First-principles data

## W2Nb [Cmmm], lattice fixed to that of W2Re
r²SCAN results
remark: without LO-TO splitting
highest phonon wavenumber at q = 0 (without LO–TO splitting): 289 1/cm

## Cs2AuCl [Fm-3m]
HSEsol results
remark: without LO-TO splitting
highest phonon wavenumber at q = 0 (without LO–TO splitting): 84 1/cm

## ordered SnS0.5Te1.5 [P-3m1]
rVV10 results
remark: without LO-TO splitting
highest phonon wavenumber at q = 0 (without LO–TO splitting): 238 1/cm

## Sc2FeRuIn2 [Amm2]
GGA-PBEsol results
remark: without LO-TO splitting
highest phonon wavenumber at q = 0 (without LO–TO splitting): 281 1/cm

## Ca4NSbTe [Cmcm]
PET-OMat-S (machine-learned potential) results
remark: without LO-TO splitting
highest phonon wavenumber at q = 0 (without LO–TO splitting): 438 1/cm

## Pb2SnS3 [Imm2]
GGA-PBEsol results
remark: without LO-TO splitting
highest phonon wavenumber at q = 0 (without LO–TO splitting): 199 1/cm

## AuZn5 [P-62m], biaxially strained by -1% in the (0001) plane
MACE-MPA-0 (machine-learned potential) results
remark: without LO-TO splitting
highest phonon wavenumber at q = 0 (without LO–TO splitting): 156 1/cm

## KCaScF6 [P-6]
PET-MAD-S 1.6 (machine-learned potential) results
remark: without LO-TO splitting
highest phonon wavenumber at q = 0 (without LO–TO splitting): 444 1/cm

## K2PbSnAs2 [P3m1]
GGA-PBEsol results
remark: without LO-TO splitting
highest phonon wavenumber at q = 0 (without LO–TO splitting): 206 1/cm

## Mg2NbPd3 [P4/mmm], +2% (100) biaxial strain, out-of-plane dimension fixed
HSE results
remark: without LO-TO splitting
highest phonon wavenumber at q = 0 (without LO–TO splitting): 266 1/cm

## Hf2Zr2C [P-3m1]
HSE12s results
remark: without LO-TO splitting
highest phonon wavenumber at q = 0 (without LO–TO splitting): 580 1/cm

## W4TiC5 [Amm2]
GGA-PBEsol results
remark: without LO-TO splitting
highest phonon wavenumber at q = 0 (without LO–TO splitting): 684 1/cm

## alpha-MoTe2, at p = 2 GPa
r²SCAN+rVV10 results
remark: without LO-TO splitting
highest phonon wavenumber at q = 0 (without LO–TO splitting): 297 1/cm
lab value: MoTe2 (P63/mmc) at ambient pressure: highest zone-centre phonon = 290 cm⁻¹ (micro-Raman)

## LaYO3 [P-3m1], at p = 7.5 GPa
r²SCAN results
remark: without LO-TO splitting
highest phonon wavenumber at q = 0 (without LO–TO splitting): 574 1/cm

## PtS [P42/mmc], uniaxial [100] strain of -1.5%
PBEsol0+SOC results
remark: without LO-TO splitting
highest phonon wavenumber at q = 0 (without LO–TO splitting): 496 1/cm

## KNaCu2Se2 [P-3m1], -2% biaxial strain in the (0001) plane
GGA-PBEsol results
remark: without LO-TO splitting
highest phonon wavenumber at q = 0 (without LO–TO splitting): 239 1/cm